rhombohedral perovskite NbKO₃
functional: r²SCAN
calculated band-gap energy: 2.72 eV

ScHo₃O₆ [R3̄]
functional: HSE06
remark: 4f levels left out
calculated band-gap energy: 6.09 eV

NbTiSbO₆ [Pna2₁]
functional: HSE06
calculated band-gap energy: 3.17 eV

TiZnN₂ [Pna2₁]
functional: HSE06
calculated band-gap energy: 3.54 eV

HgCd3Se4 [P-43m]
functional: DD-RSH-CAM with spin-orbit coupling
calculated band-gap energy: 1.28 eV

Zn₂NBr [Pnma]
functional: r2SCAN+rVV10
calculated band-gap energy: 2.55 eV
experiment: Zn2NBr (Pna21): band gap 3.28 eV

ordered Hg₀.₂₅Cd₀.₇₅Te [P4̄3m]
functional: r2SCAN+rVV10
calculated band-gap energy: 0.69 eV
experiment: Hg0.25Cd0.75Te (alloy, F-43m): optical gap 1.15 eV (film, electrodeposited as x = 0.72, annealed at 300 C with Hg loss, optical absorption)

Ga₂Ca₃P₄ [C2/c]
functional: HSE06 with spin-orbit coupling
calculated band-gap energy: 1.66 eV

TaNb6Au [Pm-3]
functional: r²SCAN
calculated band-gap energy: 0.00 eV

TiB12 [Fm-3m], no spin
functional: r2SCAN+rVV10
calculated band-gap energy: 0.00 eV

NaSb5O8 [P-1]
functional: HSE06
calculated band-gap energy: 3.69 eV

Ag2HgGeSe2S2 [C2]
functional: HSE06
calculated band-gap energy: 0.90 eV

NbHfGe [I4/mmm]
functional: r²SCAN
calculated band-gap energy: 0.00 eV

GaCdSbTe [R3m], start: HSE06
functional: GW (G0W0 from HSE06)
calculated band-gap energy: 0.92 eV

Cu₄Ni₂Sr₃P₆ [Immm]
functional: r2SCAN+rVV10
calculated band-gap energy: 0.00 eV

Al₁₅Ag₁₆SbTe₈Se₂₄ [P1]
functional: HSEsol
calculated band-gap energy: 1.80 eV